Simulation summary

AlTaO4 in I41/a was studied in revTPSS, where its theoretical smallest direct gap equals 3.631 eV.
Within HSE06@PBE, In3Ga2AlN6 in Cm, no. 8 (at 4 GPa) is found to have a theoretical smallest direct gap of 1.669 eV.
An ultrathin sheet of PbSe was studied in LDA, where its theoretical smallest direct gap equals 1.048 eV.
BiAlO3 in R3m, no. 160 (uniaxial strain ε = +1.5% along [11-20]) was studied in HSE06, where its theoretical smallest direct gap equals 3.995 eV.
YTaO4 in P-4m2, no. 115 (at 6 GPa) was studied in mBJ, where its theoretical smallest direct gap equals 4.294 eV. Measurements on YTaO4 (C2/c) at ambient pressure find an optical gap of 5.0 eV (single crystal, absorption edge from Tauc plots of polarized transmittance).
Within HSE06, Mg2Pd3O8 in P63mc, no. 186 is found to have a theoretical smallest direct gap of 2.514 eV.
Within PBE+D3, ilmenite-type MgSiO3 (under biaxial strain of -3% in the (0001) plane) is found to have a theoretical smallest direct gap of 6.898 eV. In experiments on unstrained MgSiO3 (enstatite, Pbca), the band gap is 8.8 eV (300 K, normal-incidence specular reflectance).
cubic LaAlO3 in Pm-3m, no. 221 (+2.25% shear deformation between [110] and [001]) was studied in GW (G₀W₀@PBE), where its theoretical smallest direct gap equals 4.659 eV. Experimentally, unstrained LaAlO3 (R-3c) has a band gap of 5.6 eV (single crystal, optical measurement).